{"formula": "AgAuTe4", "sg": "P2/c", "xc": "BLYP", "bulk elastic modulus [GPa]": 17, "lab value": "bulk modulus 41.1 GPa (low-pressure monoclinic P2/c, single crystal, 300 K, high-pressure XRD)"}
{"formula": "manganese(II) metasilicate clinopyroxene", "xc": "r2SCANh, Reuss's bound, as under hydrostatic pressure", "bulk elastic modulus [GPa]": 67, "lab value": "bulk modulus 102 GPa (clinopyroxene P21/c)"}
{"formula": "C15 HfV2", "sg": "Fd-3m", "xc": "r2SCAN+D4", "bulk elastic modulus [GPa]": 119, "lab value": "bulk modulus 117 GPa (sound velocity)"}
{"formula": "cubic RbBH4", "sg": "F-43m", "xc": "HSE06", "bulk elastic modulus [GPa]": 13, "lab value": "RbBH4 (Fm-3m): bulk modulus 14.5 GPa"}
{"formula": "ZrMo2 Laves phase", "xc": "r2SCAN, Reuss's bound at 300 K", "bulk elastic modulus [GPa]": 194, "lab value": "bulk modulus 200.4 GPa"}
{"formula": "chalcopyrite zinc germanium diphosphide", "sg": "I-42d", "xc": "BLYP", "bulk elastic modulus [GPa]": 62, "lab value": "bulk modulus 79 GPa (energy-dispersive x-ray diffraction in a diamond anvil cell)"}
{"formula": "Ti2GaN", "sg": "P63/mmc", "xc": "HSE06", "bulk elastic modulus [GPa]": 179, "lab value": "bulk modulus 189 GPa (hexagonal, fit to compression data up to about 50 GPa)"}
{"formula": "C54-titanium disilicide", "xc": "LAK", "bulk elastic modulus [GPa]": 155, "lab value": "bulk modulus 148.9 GPa (single crystal, Hill average of Nakamura's measured elastic constants)"}
{"formula": "Ti2CS", "sg": "P63/mmc", "xc": "AM05", "bulk elastic modulus [GPa]": 196, "lab value": "bulk modulus 191 GPa (powder, synchrotron X-ray diffraction in a diamond anvil cell to 47 GPa)"}
{"formula": "gallium mononitride", "xc": "HSEsol", "bulk elastic modulus [GPa]": 210, "lab value": "bulk modulus 210 GPa (wurtzite, 300 K, adiabatic, from the measured elastic constants)"}
{"formula": "delta-niobium(III) nitride", "xc": "B3LYP", "bulk elastic modulus [GPa]": 314, "lab value": "bulk modulus 348 GPa"}
{"formula": "blue gold (AuIn2)", "xc": "PBE", "bulk elastic modulus [GPa]": 54}
{"formula": "Ba4Ru3O10", "sg": "Cmce", "xc": "r2SCAN+rVV10", "bulk elastic modulus [GPa]": 114, "lab value": "bulk modulus 113.3 GPa (X-ray diffraction to 5.4 GPa)"}
{"formula": "rutile GeO2", "sg": "P42/mnm", "xc": "PBE, Reuss's bound, as under hydrostatic pressure", "bulk elastic modulus [GPa]": 194, "lab value": "bulk modulus 259 GPa (single crystal, ultrasonics)"}
{"formula": "CeRhAs", "sg": "Pnma", "xc": "revPBE", "bulk elastic modulus [GPa]": 98, "lab value": "bulk modulus 70 GPa (250 K, synchrotron powder XRD in a diamond anvil cell to 2.5 GPa)"}
{"formula": "rock-salt KBr", "sg": "Fm-3m", "xc": "LAK", "bulk elastic modulus [GPa]": 20, "lab value": "bulk modulus 14.8 GPa (NaCl structure, 298 K, adiabatic)"}
{"formula": "MgIn2S4", "sg": "Imma", "xc": "vdW-DF2", "bulk elastic modulus [GPa]": 56}
{"formula": "modified-fluorite ruthenia", "xc": "r²SCAN", "bulk elastic modulus [GPa]": 267, "lab value": "bulk modulus 399 GPa (cubic Pa-3)"}
{"formula": "bismuth silicon oxide", "sg": "I23", "xc": "PET-OMAD, Reuss's bound at 300 K, on a structure that the potential relaxed and DFT didn't", "bulk elastic modulus [GPa]": 57, "lab value": "bulk modulus 63 GPa (powder, synchrotron X-ray diffraction under pressure)"}
{"formula": "scheelite-type zirconium orthogermanate", "xc": "PBEsol", "bulk elastic modulus [GPa]": 223, "lab value": "bulk modulus 238 GPa (high-pressure angle-dispersive powder X-ray diffraction)"}
{"formula": "indium mononitride", "xc": "BLYP", "bulk elastic modulus [GPa]": 107, "lab value": "bulk modulus 125 GPa (wurtzite, X-ray diffraction)"}
{"formula": "α-titanium aluminium carbide 312", "xc": "PET-OMAD, Reuss's bound at 300 K, on a structure that the potential relaxed and DFT didn't", "bulk elastic modulus [GPa]": 145, "lab value": "bulk modulus 156 GPa (MAX phase)"}
{"formula": "sillenite Bi12TiO20", "xc": "PBE+D3", "bulk elastic modulus [GPa]": 59}
{"formula": "calcite calcium carbonate", "sg": "R-3c", "xc": "RPBE", "bulk elastic modulus [GPa]": 64, "lab value": "bulk modulus 73.2 GPa (calcite)"}
{"formula": "delafossite PdCrO2", "xc": "rev-vdW-DF2", "bulk elastic modulus [GPa]": 175}
{"formula": "delta-aluminium oxide hydroxide", "sg": "Pmn21", "xc": "RPBE", "bulk elastic modulus [GPa]": 122, "lab value": "bulk modulus 152 GPa (powder, static compression)"}
{"formula": "rock-salt NbC", "sg": "Fm-3m", "xc": "revPBE+D3", "bulk elastic modulus [GPa]": 324, "lab value": "bulk modulus 307 GPa (initial value from lattice parameter compression, shock-based marker pressure scale, high-pressure X-ray diffraction)"}
{"formula": "inyoite (CaB3O3(OH)5·4H2O)", "xc": "vdW-DF-cx", "remark": "it relaxed far from the starting structure", "bulk elastic modulus [GPa]": 33}
{"formula": "Ta2AlC MAX phase", "sg": "P63/mmc", "xc": "SCAN", "bulk elastic modulus [GPa]": 210, "lab value": "bulk modulus 251 GPa (MAX phase)"}
{"formula": "filled skutterudite PrFe4P12", "xc": "r2SCANh", "bulk elastic modulus [GPa]": 168}
{"formula": "B2 TmZn", "xc": "revPBE", "bulk elastic modulus [GPa]": 62, "lab value": "bulk modulus 70.7 GPa (300 K)"}
{"formula": "olivine-type beryllium aluminium oxide", "xc": "BEEF-vdW", "bulk elastic modulus [GPa]": 214, "lab value": "bulk modulus 242 GPa (high-pressure X-ray diffraction)"}